First-principles data

- Rb₄Au₃Br (Im3̄m, no. 229), gap: G0W0, wavelength: 589, thickness: 500: G0W0@r2SCAN (with r2SCAN's spin-orbit coupling added) calculated band gap with spin-orbit coupling 2.78 eV, calculated excess of the least direct gap over the band gap with spin-orbit coupling 0.00 eV
- Ba4Zr2SnTeO12 (R3): HSE06 calculated band gap with spin-orbit coupling 3.20 eV
- InGaTe5 (I-4), temperature: 600, carriers: electrons, doping: 19: r2SCAN's bands with HSE06's correction to the gap (with spin-orbit coupling) calculated band gap with spin-orbit coupling 1.58 eV
- InV₇O₁₈ (R32, no. 155): r2SCAN+U calculated band gap with spin-orbit coupling 1.28 eV
- SrGe₅(P₂Se₆)₃ (Pc, no. 7): HSE06 calculated band gap with spin-orbit coupling 2.20 eV
- LaScNb₆O₁₂ (P3̄1m, no. 162): r2SCANh calculated band gap with spin-orbit coupling 1.87 eV, density 6.12 g/cm³, energy above competing phases 1 meV/atom
- CsGaP₂ (P2₁, no. 4), temperature: 900, carriers: holes, doping: 19: r2SCAN's bands with HSE06's correction to the gap (with spin-orbit coupling) calculated band gap with spin-orbit coupling 2.44 eV
- Ca₄HfTi₃Si₄O₂₀ (P1̄, no. 2): PBE0 calculated band gap with spin-orbit coupling 5.53 eV, density 4.03 g/cm³, energy above competing phases 6 meV/atom
- BaPbHf₂(BO₃)₄ (P1̄, no. 2): HSE06 calculated band gap with spin-orbit coupling 5.02 eV
- GeSi₇C₈ (P4̄m2, no. 115): HSE06 calculated band gap with spin-orbit coupling 2.26 eV, density 3.62 g/cm³, energy above competing phases 52 meV/atom
- GaAlO₃ (R3̄, no. 148), temperature: 300, bands: hse06, carriers: electrons, doping: 19: derived from HSE06 and from r2SCAN's bands fitted to HSE06's (with spin-orbit coupling) calculated band gap with spin-orbit coupling 6.04 eV [expt.: GaAlO3 (alloy, R-3c): band gap = 6.45 eV (film, XPS energy-loss onset)]
- Tl₃Cu₂V₂O₈ (P1̄, no. 2): r2SCAN+U calculated band gap with spin-orbit coupling 1.35 eV